Computed values

| compound | space group | case | experiment | functional | mean atomic volume [Å³ per atom] |
|---|---|---|---|---|---|
| hexagonal SnCu2Ag | P-6m2, No. 187 | (0001) in-plane biaxial strain of +0.8% | - | DFT-LDA | 17.1 |
| rutile NbO2 | P4_2/mnm, No. 136 | at a pressure of 2 GPa | NbO2 (I41/a) at ambient pressure: volume 11.59 Å³/atom (diffraction) | GGA-PBE | 12.2 |
| monoclinic GeSi2N4 | P2_1/m, No. 11 | (001) in-plane biaxial strain of +3% | - | GGA-PBEsol | 11.5 |
| RePd9 | P-6m2 | - | - | DFT-LDA | 14.2 |
| rhombohedral YLaB6C6 | R3m, No. 160 | - | - | GGA-PBEsol | 9.7 |
| trigonal Cu3VTi2 | P3m1, No. 156 | at a pressure of 15 GPa | - | SevenNet-0 (machine-learned potential) | 12.3 |
| gamma′-AlNi3 | - | - | - | GGA-PBEsol | 10.9 |
| orthorhombic ordered GaP0.75Sb0.25 | Amm2, No. 38 | - | - | PET-OMAD-S (machine-learned potential) | 22.0 |
| rhombohedral AlGa2LuS6 | R3, No. 146 | - | - | GGA-PBE | 19.8 |
| tetragonal NbTaSe5 | I4mm, No. 107 | - | - | MACE-MPA-0 (machine-learned potential) | 40.5 |
| orthorhombic ordered Sn0.125Ge0.125Si0.75 | Amm2, No. 38 | under uniaxial strain of -1.6% in the [010] direction | - | GGA-PBE | 22.3 |
| orthorhombic ZnCuF3 | Cmcm, No. 63 | at a pressure of 16 GPa | - | PW91 | 10.1 |